We ran MACE-MPA-0 (machine-learned potential) on the Mn-Co-Sn compound Mn₂CoSn (F4̄3m) (-2.4% [111] uniaxial strain) (remark: without LO-TO splitting) and found that its highest-frequency Γ mode without LO–TO splitting is 228 cm-1.
We ran DFT (PBEsol) on Sn₃Si₅GeC₃ (Cm) (-3% (001) biaxial strain) and found that its lowest ω_opt(Γ) (< 0 if imaginary) is 92.20 cm-1.
We ran PBEsol on HSE06 bands with spin–orbit coupling on wurtzite GaN (P63mc) (+1.2% uniaxial strain along [11-20]) and found that its spherically averaged electron mobility μn (300 K) is 1741 cm²/(V s), its μe along the stress axis at 300 K is 1819 cm²/(V s), its electron mobility μe at 300 K averaged over directions normal to the stress axis is 1702 cm²/(V s), its Tr(μh)/3 at T = 300 K is 85.82 cm²/(V s), its hole mobility parallel to the applied stress at 300 K is 54.99 cm²/(V s) and its average μh normal to the stress axis at 300 K is 101.2 cm²/(V s). Experimentally, unstrained GaN (P63mc) has an electron mobility of 900 cm²/(V s) (bulk) and a hole mobility of 10 cm²/(V s).
When the nickel telluride Ni₂Te (Cmcm) is calculated with PBEsol+DMFT, the largest lasting magnetic moment of any d shell in the paramagnetic regime is 0.159 μ_B, the maximum instantaneous local moment of a d shell is 1.009 μ_B and the quasiparticle mass enhancement is 1.567.
When the Au-Ni compound Au₅Ni (P4/mmm) is calculated with DFT (PBEsol), the lowest ω_opt(Γ) (< 0 if imaginary) is 46.55 cm-1.
When the magnesium zinc oxide Mg₂Zn₃O₅ (I4/mmm) is calculated with hybrid DFT (HSE06), the theoretical band gap Eg is 3.4 eV. Experimentally, Zn0.6Mg0.4O (alloy, wurtzite, P63mc) has an optical gap of 4.35 eV (film, 298 K, direct-gap plot, excitonic edge, barrier layer, optical transmittance).
When VGeP (I4mm) is calculated with hybrid DFT (HSE06), the atomic volume is 13 Å^3/atom.
We ran r2SCAN+rVV10 on ilmenite NiTiO3 (R-3) (+4.5% uniaxial strain along [1-100]) (remark: not the ground state) and found that its atomic volume is 10 Å^3/atom. Measurements on unstrained NiTiO3 (R-3) find a volume of 10.08 Å³/atom (diffraction).
We ran DFT (r2SCAN) on the barium calcium oxide Ba₂CaO₃ (C2/c) and found that its lowest ω_opt(Γ) (< 0 if imaginary) is 47.02 cm-1, its one-third of the trace of the high-frequency dielectric tensor is 3.708 and its direction-averaged n(0) is 1.925.
When Mg₂Zn₃Se₂Te₃ (R3m) is calculated with DFT (PBEsol) (remark: doubtful), the ε(0) is 10.
We ran hybrid DFT (HSE06) on V6PtCd (Pm-3) (on the lattice of V6PtIn) and found that its theoretical band gap Eg is 0.0 eV.
We ran SCAN on Zr4Si3GeTe2Se2 (Fmm2) (remark: doubtful: it includes the strain energy of another functional's geometry) and found that its formation energy from the elements is -1.0 eV atom⁻¹.
When Y2AuAg (Amm2) is calculated with SOGGA, the formation energy from the elements is -0.6 eV atom⁻¹.
When BaSr₂ZrAl₂O₉ (P3̄m1) (+1% (0001) biaxial strain) is calculated with hybrid DFT (HSE06), the atomic volume is 12 Å^3/atom.
When the strontium hafnium selenide Sr₂HfSe₄ (Pbam) is calculated with DFT (r2SCAN), the formation energy from the elements is -2.0 eV atom⁻¹.
When TaPt₂S₃Se₃ (Cm) is calculated with rVV10, the atomic volume is 21 Å^3/atom.